compound	symmetry	system	functional	result	expt.
Ge2PbSi2	Cm, monoclinic	on the lattice of SnSi2Ge2	HSE12s	calculated VBM–CBM gap 0.34 eV	-
AuLiCuPSe4	I-4	-	PET-MAD-S 1.6 (machine-learned potential)	volume per atom 22.2 Å³ per atom	-
ordered ZrIn0.5Al0.5	P4/mmm, tetragonal	-	HISS	lowest zone-center optical phonon frequency (negative if imaginary) 105.2 cm⁻¹	-
VTa5Pt2	P-4m2	-	r2SCAN meta-GGA	formation enthalpy -0.45 eV atom⁻¹	-
titanium monoaluminide (TiAl)	P2_1/m, monoclinic	-	SevenNet-0 (machine-learned potential)	volume per atom 16.2 Å³ per atom	-
Al2GaGe3P3S3	P31m, trigonal	-	HSE06+D3(BJ)	effective mass of electrons 0.41 m_e	-
orthorhombic tridymite (silicon dioxide)	C222_1, orthorhombic	at 4.5 GPa	DFT-LDA	volume per atom 11.6 Å³ per atom	SiO2 (C2221) at ambient pressure: volume = 15.08 Å³/atom (diffraction)
Ba5Sb2OTe	P4/mmm	-	MACE-MPA-0 (machine-learned potential)	volume per atom 39.4 Å³ per atom	-